crystal & symmetry & case & measured & theory & result \\
\hline
Cu2Ni7 & P-31m, No. 162 & - & - & DFT-PBEsol & net magnetic moment μ 0.4 Bohr magnetons per atom \\
Al6PdCuLa6Si4 & P-62m, No. 189 & - & - & PET-MAD-S 1.6 (machine-learned potential) & min. optical phonon freq. at Γ (imag. as negative) 67.66 cm^-1 \\
RuTiBa4O8 & Cmmm, No. 65 & - & - & DFT-PBEsol & net magnetic moment μ 0.1 Bohr magnetons per atom \\
ZnSr3 & P4/mmm, No. 123 & (001) biaxial strain, ε = +2% & - & vdW-DF2 & density of states N(E) averaged over approximately EF ± 0.2 eV 0.996 states/eV per atom; mean Fermi velocity ⟨vF⟩ 3.160 10⁵ m/s; elastic strain energy 2.484 meV atom⁻¹; average in-plane stress (tensile positive) 0.450 GPa \\
ZnNi9Sb2 & P4/mmm, No. 123 & - & - & DFT (LDA) & V/N 12 Å3/atom \\
SeBr3 & Cm, No. 8 & under an applied pressure of 1 GPa & - & HSE06+D3 & unit cell dimension a 6.617 angstrom; cell length b 11.27 angstrom; lattice parameter c 6.992 angstrom; crystal density 4.341 g/cm3; average nearest-neighbor distance ⟨dNN⟩ 2.453 angstrom; minimum first-shell distance around Br 2.362 angstrom \\
Mo2Y2O7 pyrochlore & - & under an applied pressure of 15 GPa & Mo2Y2O7 (Fd-3m) at ambient pressure: volume 12.17 Å³/atom (diffraction) & DFT (r2SCAN) & V/N 12 Å3/atom \\
Ni4Pt3Fe4Mn & Pmmm, No. 47 & - & - & MACE-MPA-0 (machine-learned potential) & Hill-averaged shear modulus GH 88.49 GPa; Young's modulus (Voigt–Reuss–Hill average) 229.1 GPa; νH 0.295; vL (polycrystal) 5.075 km s⁻¹; polycrystalline transverse sound velocity 2.738 km s⁻¹; θD^el 388.2 K \\